PBEsol run on Ru3Co2Al5 intermetallic (R-3m) finished: reflectance at 589 nm = 48.55 %, refractive index at 589 nm = 2.879, extinction coefficient at 589 nm = 2.709, refractive index at 193 nm = 2.411, extinction coefficient at 193 nm = 1.828
r2SCAN run on Cd3Be5Se4Te4 (R3m) finished: density = 5.185 g/cm³, mean distance to the nearest neighbour = 2.419 Å, lattice constant a = 4.047 Å, lattice constant c = 81.87 Å, mean distance from the Be site to its 4 nearest neighbours = 2.418 Å
OFR2 run on Ag2ZnAlTe4 (silver zinc aluminum telluride) (Aem2) (remark: doubtful: it includes the strain energy of another functional's geometry) finished: energy relative to the I-4 order = 9.657 meV/atom
PBEsol run on Pt6Cu2Zn intermetallic (Fmmm), in the Au6Cu2Zn lattice finished: bulk modulus = 138 GPa
PBEsol run on BiScTe3 (R3m) (remark: doubtful) finished: electron effective mass = 0.46 m_e
r2SCAN run on Zr5Te4 (zirconium telluride) (I4/m), [100] axis strained uniaxially by +2% finished: density of states within about 0.2 eV of the Fermi level = 0.602 states/eV per atom, energy relative to the unstrained cell = 2.103 meV/atom, uniaxial stress, positive in tension = 1.302 GPa
r2SCAN run on Pd2CoNi4 intermetallic (Imm2) finished: magnetic moment = 0.82 μB/atom
PBEsol run on full-Heusler VCo2Ga finished: volume = 11.5 Å³/atom [experimental value: volume = 12.08 Å³/atom (diffraction)]
PBEsol run on Mn2Mo3Pt2Ni3 intermetallic (P4/mmm) (remark: doubtful: a reported test of magnetic order or of stability may not show what is said of it) finished: largest spin moment on one atom = 3.314 μB
vdW-DF-cx run on Pt2Se3 (platinum selenide) (Cmcm) finished: computed band gap = 0.00 eV
HSE06 run on B1 lanthanum antimonide finished: density of states within about 0.2 eV of the Fermi level = 0.075 states/eV per atom
MACE-MPA-0 (machine-learned potential) run on LaMn2Sn2 intermetallic (I4/mmm) (remark: not the ground state) finished: formation energy = -0.28 eV/atom
PBEsol+DMFT run on Ag2CuInS4 (silver copper indium sulfide) (Aem2) finished: largest lasting moment of a d shell in the paramagnet = 0.028 μB, largest instantaneous moment of a d shell = 0.436 μB, mass enhancement of the quasiparticles = 1.006
PBEsol run on Fe3Mn (P2/m) finished: formation energy = 0.05 eV/atom
LDA run on Mo4N3 (I4/mmm), on the lattice of Ti4N3 finished: density of states within about 0.2 eV of the Fermi level = 0.859 states/eV per atom
vdW-DF-cx run on In2Ga3P4As (Cm), P = 4 GPa finished: hole mass (harmonic mean over directions) = 0.186 m_e
HSE06 run on Ba3Sr2Nb4O15 (P3m1) finished: volume = 13.9 Å³/atom
mBJ run on BaAgPO4 (I-4) finished: median energy of the optical transitions = 13.57 eV
LDA (VWN) run on CaHgGa6 (P4/mmm), at 5 GPa finished: computed band gap = 0.00 eV
r²SCAN+D3(BJ) run on Bi2Te3-type diindium tritelluride (R-3m) finished: density of states within about 0.2 eV of the Fermi level = 0.226 states/eV per atom
WC run on Co4PdCu intermetallic (P-6) finished: magnetic moment = 1.18 μB/atom
vdW-DF-C09 run on Au3Ni5 intermetallic (I-4m2), ferromagnetically ordered finished: magnetic moment = 0.30 μB/atom
BLYP run on Ru9Rh intermetallic (P-6m2) finished: density of states within about 0.2 eV of the Fermi level = 0.854 states/eV per atom
LC-ωPBE run on Ga5Al3TeSe7 (P3m1), -0.75% (0001) biaxial strain finished: computed smallest direct gap = 5.910 eV